Simulation summary

## Ho2Fe12P7 (P-6)
DFT-PBE results
energy of formation: -0.74 eV per atom

## Ba2ZrTiO6 (Pmm2), -0.75% biaxial strain in the (001) plane
DFT-PBE results
remark: doubtful
hole mass (harmonic mean over directions): 1.323 m_e

## ScInN2 (Pmn21), +2.4% uniaxial strain along [001]
DFT-PBEsol results
remark: without LO-TO splitting
top optical phonon: 619 cm⁻¹

## HfSnW2N4O4 (Cm)
DFT-PBEsol results
hole mass (harmonic mean over directions): 2.495 m_e

## Sn8S3Se3Te2 (Pm), +3% uniaxial strain along [100]
rev-vdW-DF2 results
energy relative to the unstrained cell: 1.543 meV/atom
uniaxial stress, positive in tension: 0.597 GPa

## TaNb3AsP3 (Cm), +1% biaxial strain in the (001) plane
DFT-PBEsol results
remark: doubtful
density of states within about 0.2 eV of the Fermi level: 0.147 states/eV per atom

## Ta5CrN6 (P-31m)
SevenNet-l3i5 (machine-learned potential) results
volume: 10.7 Å³ per atom

## WMoO6 (P4/mmm), at 3 GPa
DFT-PBEsol results
density of states within about 0.2 eV of the Fermi level: 0.082 states/eV per atom

## CoZn3 (P42/mnm)
SevenNet-l3i5 (machine-learned potential) results
shear modulus (Hill average): 33.97 GPa
Young's modulus (Hill average): 91.91 GPa
elastic constant C11: 148.2 GPa
elastic constant C12: 87.12 GPa
elastic constant C13: 90.58 GPa
elastic constant C33: 113.5 GPa

## AlSb (F-43m)
SevenNet-0 (machine-learned potential) results
volume: 30.2 Å³ per atom
experimental value: volume = 28.86 Å³/atom (diffraction)

## SrRuO3 (I4/mcm), +0.5% biaxial strain in the (110) plane
DFT-PBEsol results
volume: 12.0 Å³ per atom
experimental value: unstrained SrRuO3 (Pnma): volume = 12.08 Å³/atom (diffraction)

## BaPbSn2O6 (I4mm)
DFT-PBEsol results
density: 8.084 g/cm³
mean distance to the nearest neighbour: 2.179 Å
lattice constant a: 5.814 Å
lattice constant c: 8.238 Å
mean distance from the Sn site to its 5 nearest neighbours: 2.055 Å

## GeSi3 (P3m1), +1.2% biaxial strain in the (0001) plane
GLLB-SC results
calculated smallest direct gap: 0.947 eV

## InGaSe2, 2D sheet
DFT (LDA) results
remark: without LO-TO splitting
top optical phonon: 276 cm⁻¹

## Sn2GeSi (P-4m2)
PET-MAD-S 1.6 (machine-learned potential) results
bulk modulus: 54 GPa

## Sn5Si3 (P-43m), on the lattice of Sn5Ge3
DFT (LDA) results
shear modulus (Hill average): 36.00 GPa
Young's modulus (Hill average): 86.54 GPa
elastic constant C11: 84.66 GPa
elastic constant C12: 30.26 GPa
elastic constant C44: 43.43 GPa
Poisson's ratio (Hill average): 0.202

## HfZrO4 (P-4m2), +0.5% biaxial strain in the (001) plane
DFT-PBEsol results
lowest optical phonon at the zone centre (negative if imaginary): 86.83 cm⁻¹
mean electronic relative permittivity: 5.371

## MgCdScGa3O8 (R3m)
MACE-MPA-0 (machine-learned potential) results
shear modulus (Hill average): 58.90 GPa
Young's modulus (Hill average): 156.4 GPa
elastic constant C11: 244.8 GPa
elastic constant C12: 109.6 GPa
elastic constant C13: 94.22 GPa
elastic constant C33: 275.3 GPa

## V2Mo2O11 (R-3m), -1.5% uniaxial strain along [0001], other dimensions held
PBE0 results
calculated smallest direct gap: 2.452 eV

## PtPdBr8 (Imm2)
DFT-PBE results
calculated band gap: 0.00 eV

## TaSb2VO10 (Amm2), +0.75% biaxial strain in the (010) plane
PET-MAD-S 1.6 (machine-learned potential) results
energy relative to the unstrained cell: 1.400 meV/atom
mean in-plane stress, positive in tension: 1.799 GPa

## Mo2RhPt (Pmm2), -1.6% biaxial strain in the (100) plane
DFT-PBEsol results
lattice constant a: 2.832 Å
lattice constant b: 4.351 Å
lattice constant c: 4.705 Å
density: 14.03 g/cm³
mean distance to the nearest neighbour: 2.695 Å
shortest distance from Mo to its first shell of neighbours: 2.689 Å

## In4Al2P3As3 (Pmm2), -3% biaxial strain in the (001) plane, other dimensions held
r2SCAN+D3(BJ) results
calculated band gap: 1.41 eV

## Ba3Hg3As2P (P-6)
PBEsol+D3(BJ) results
density of states within about 0.2 eV of the Fermi level: 0.424 states/eV per atom